DFT results

Compound, Symmetry, Functional, Remark, Result, experimental value
AlCl3, "C2/m, no. 12", BLYP, it relaxed far from the starting structure, "unit-cell parameter a 6.135 Å; unit-cell edge length b 10.626 Å; c lattice constant 10.768 Å; ∠(a, c) 100.95 deg", "a = 5.914, b = 10.234, c = 6.148 Å (diffraction structure refinement, on the paper's own axes)"
stibnite Sb2S3, "Pnma, no. 62", PBE0, -, c33 31.5 GPa; c44 25.1 GPa; c66 4.6 GPa, -
CrCl2, "Pnnm, no. 58", r2SCAN meta-GGA, -, average volume per atom 23.3 Å3/atom, volume = 23.00 Å³/atom (diffraction)
CaO, -, HSE06+D3, -, low-frequency dielectric constant 12.7, static permittivity = 11.1 (infrared dielectric response)
2H-MoSe2, P63/mmc, r²SCAN0, -, calculated minimum direct energy gap 2.59 eV, smallest direct gap = 1.54 eV (spectroscopic ellipsometry)
VAu2, Cmcm, RPBE, -, average volume per atom 17.3 Å3/atom, volume = 15.93 Å³/atom (diffraction)
ZnBi2B2O7, "Pba2, no. 32", r2SCAN meta-GGA, -, E_f -1.94 eV/atom, -
galena (PbS), Fm-3m, AM05, -, calculated minimum direct energy gap 0.30 eV, "smallest direct gap = 0.41 eV (rocksalt, 300 K, direct)"
alpha-ZnLiPO4, -, r²SCAN+D4, -, E_f -2.36 eV/atom, -
CdCl2-type NiCl2, "R-3m, no. 166", RPBE, it relaxed far from the starting structure, high-frequency dielectric constant 3.75, -
chalcopyrite CdGeP2, I-42d, HSE06 hybrid DFT, -, calculated minimum direct energy gap 1.68 eV, band gap = 1.8 eV (0 K)
m-GaTe, -, MS2, -, E_f -0.34 eV/atom, "formation enthalpy = -78.8 kJ/mol (298 K, calorimetry)"
C15 Zn2Zr, -, HSE06 hybrid DFT, -, Debye temp. 405 K, "Debye temperature = 327 K (cubic Laves phase, MgCu2 type, polycrystal, calorimetric, at 0 K, zero field)"
Rh3Th7, "P63mc, no. 186", optB86b-vdW, -, E_f -0.56 eV/atom, "formation enthalpy = -757.3 kJ/mol (hexagonal, 298 K)"
hexagonal perovskite Nb4Ba5O15, -, PBE+D3, -, unit-cell parameter a 5.806 Å; c lattice constant 11.801 Å, "a = 5.79, c = 11.794 Å (powder XRD)"
WCl4, "C2/m, no. 12", rVV10, -, average volume per atom 23.2 Å3/atom, -
Pd2Ga, Pnma, r²SCAN+rVV10, -, unit-cell parameter a 5.498 Å; unit-cell edge length b 4.046 Å; c lattice constant 7.769 Å, "a = 5.483, b = 4.056, c = 7.786 Å (295 K, diffraction, on the paper's own axes)"
orthorhombic K3SbS4, -, r2SCAN meta-GGA, -, cohesive energy per atom 3.19 eV/atom, -
GaN, -, DFT (PBEsol), -, c33 382 GPa; c44 91.5 GPa; c66 108 GPa, "C33 = 398 GPa (wurtzite, single crystal, bulk), C44 = 105 GPa (single crystal, 300 K), C66 = 123 GPa"
stannite-type SnCoCu2S4, -, rev-vdW-DF2, in its own antiferromagnetic order, net spin moment 0.00 μB per atom, -
demicheleite-(I) (BiSI), -, SCAN, -, calculated minimum direct energy gap 2.00 eV, smallest direct gap = 1.63 eV (room-temperature photoluminescence peak)
RbCoF3, Pm-3m, vdW-DF3-opt2, -, unit-cell parameter a 4.111 Å, a = 4.127 Å (cubic perovskite)
rutile FeF2, -, DFT (PBE), -, c33 151 GPa; c44 32.1 GPa; c66 68.2 GPa, C33 = 184 GPa (1.5 K)
InYBa2Se5, "Cmc21, no. 36", HSE06 hybrid DFT, -, E_f -1.86 eV/atom, -